According to HSE06, SrAg6As2 (P4/mmm, #123) (at 12 GPa) has a computed E_gap of 0.00 eV.

According to optB88-vdW, Ti2Ni4ZnAl (P-3m1) has a ΔHf of -0.46 eV per atom.

According to PET-OMat-S (machine-learned potential), SrNiPtSn2 (P4/nmm, #129) has a ΔHf of -0.60 eV per atom.

At the r²SCAN+D3(BJ) level, InB7P6As2 (P3m1, #156) (-1.6% biaxial strain in the (0001) plane) shows a density of states N(E) averaged over approximately EF ± 0.4 eV of 0.098 states/eV per atom, a strain energy per atom of 8.976 meV atom⁻¹ and an average of the two in-plane principal stresses (tension taken as positive) of -6.566 GPa.

At the MN12-SX level, In2SSe2 (I41md) (at 2 GPa) shows a computed smallest valence-to-conduction band gap at the same k-point of 2.028 eV and a median of the optical transition energies of 5.887 eV.

At the PET-OMat-S (machine-learned potential) level, Rh2Au4In7Sn (Pm, #6) shows a compression modulus of 66 GPa.

At the AM05 level, AlB3N4 (Amm2) shows a computed E_gap of 4.68 eV.

At the BLYP level, ordered MnSe0.5Te0.5 (Pmmn, #59) (remark: not the ground state) shows a density of states N(E) averaged over approximately EF ± 0.2 eV of 0.632 states/eV per atom, a spin polarisation in the vicinity of the Fermi level of -26.11 % and a maximum site-projected spin moment of 4.551 μB.

At the r2SCAN level, MgLa2NiIn (P4/mmm) (+4.5% shear strain between [110] and [001]) shows a density of states N(E) averaged over approximately EF ± 0.2 eV of 0.774 states/eV per atom, a strain energy per atom of 4.173 meV atom⁻¹ and a shearing stress (τ) of 1.042 GPa.

According to sX-LDA, ordered Cs0.5Na0.5Te0.5Se0.5 (P3m1, #156) has a computed E_gap of 0.77 eV.

At the HSE12 level, PdAuSn6 (R-3, #148) shows a density of states N(E) averaged over approximately EF ± 0.2 eV of 0.332 states/eV per atom.

At the MACE-MPA-0 (machine-learned potential) level, Cu2CoAl4 (P4/mmm, #123) (remark: without LO-TO splitting) shows a highest-frequency Γ mode without LO–TO splitting of 346 cm^-1.

According to MACE-MPA-0 (machine-learned potential), Zr3NbCN3 (P4/mmm, #123) has a compression modulus of 271 GPa.

At the r2SCAN level, MgCu2In2S5 (P1, #1) shows a ΔHf of -0.81 eV per atom.

At the r2SCAN level, Pt3Ag5 (Cmmm, #65) shows a density of states N(E) averaged over approximately EF ± 0.2 eV of 0.424 states/eV per atom.

According to r2SCAN, AuAlTeSe (P4mm, #99) (at 8 GPa) has a relative change in volume ΔV/V0 of -8.307 %.

At the HSE06+BSE level, SbF3 (Ama2, #40) shows a binding energy E_bind of the lowest momentum-direct exciton of 1.065 eV, a first bright exciton energy EX of 4.851 eV and a refractive index at 589 nm including excitonic effects of 1.967. As measured, SbF3 (Ama2) has a refractive index of 1.667 (at 589 nm, greatest principal value).

At the PBEsol+D3 level, BaCu2SiSe4 (I222, #23) (+0.8% uniaxial strain along [100]) shows a computed smallest valence-to-conduction band gap at the same k-point of 1.045 eV. Experimentally, unstrained BaCu2SiSe4 (P3221) has a band gap of 2.62 eV (powder).

According to HSE06+D3, C3H5AuClN (P21/m) (at 4 GPa) has a unit cell dimension a of 3.970 angstrom, a lattice constant b of 5.860 angstrom, a cell parameter along the c axis of 9.818 angstrom, a crystallographic density Dx of 4.202 g/cm3, a nearest-neighbor distance averaged over all atoms of 1.282 angstrom and a shortest center-to-vertex distance in the C coordination polyhedron of 1.086 angstrom. Experiment gives C3H5AuClN (P21/m) a = 4.463, b = 6.301, c = 10.063 Å (single crystal, 203 K, single-crystal X-ray diffraction, on the paper's own axes).

At the PBEsol level, CaV2O6 (C2/m, #12) (+1.2% biaxial strain in the (001) plane) shows a computed E_gap of 2.77 eV.

According to PBEsol, SrPtCuGa2 (P4/nmm, #129) (+1% biaxial strain in the (001) plane) has a computed E_gap of 0.00 eV.

According to PBEsol, PdAu2Zn5 (I4/mmm, #139) has a density of states N(E) averaged over approximately EF ± 0.2 eV of 0.214 states/eV per atom.

According to PBEsol, YTiTaO6 (P-31c) has an elastic modulus C33 of 186.8 GPa, an elastic modulus C44 of 80.26 GPa, a polycrystalline Poisson's ratio ν (Hill average) of 0.301, a longitudinal sound velocity vl (polycrystalline) of 6.555 km s⁻¹, a speed of sound (shear waves, polycrystal) of 3.497 km s⁻¹ and a θD^el of 503.7 K.

At the HSE12s level, FeIrMnGa (F-43m, #216) shows a magnetic moment per atom of 2.15 Bohr magnetons per atom.

At the SOGGA level, C10Br8 (P21/c, #14) shows a computed smallest valence-to-conduction band gap at the same k-point of 1.851 eV.

At the HSE06 level, Zn3STe2 (C222, #21) (-2.25% biaxial strain in the (001) plane) shows a computed E_gap of 1.19 eV.

According to PBEsol, Li2MgSiS2Te2 (C2, #5) (remark: without LO-TO splitting) has a highest-frequency Γ mode without LO–TO splitting of 502 cm^-1.

According to MACE-MPA-0 (machine-learned potential), TaRuN (P4/nmm, #129) (remark: doubtful: it relaxed to a cell whose proportions differ from the given one's by over 8%) has a compression modulus of 256 GPa.

According to r2SCAN, PdAu5Cu4 (Cmmm, #65) has a θD^el of 223.3 K.

At the PET-MAD-S 1.6+D3(BJ) (machine-learned potential) level, C52H46O4 (P-1, #2) (at 2 GPa) shows a softest optical mode frequency at q = 0 (negative if unstable) of 39.93 cm^-1.

According to MACE-MPA-0 (machine-learned potential), NbMoW2Ru4Co8 (I4mm, #107) (at 2.5 GPa) has a mean atomic volume of 12.7 Å^3/atom.

At the MACE-MPA-0 (machine-learned potential) level, Mo3Co4Ni5 (P4/mmm, #123) shows an elastic modulus C44 of 110.5 GPa, a polycrystalline Poisson's ratio ν (Hill average) of 0.307, a longitudinal sound velocity vl (polycrystalline) of 5.800 km s⁻¹, a speed of sound (shear waves, polycrystal) of 3.061 km s⁻¹ and a θD^el of 447.9 K.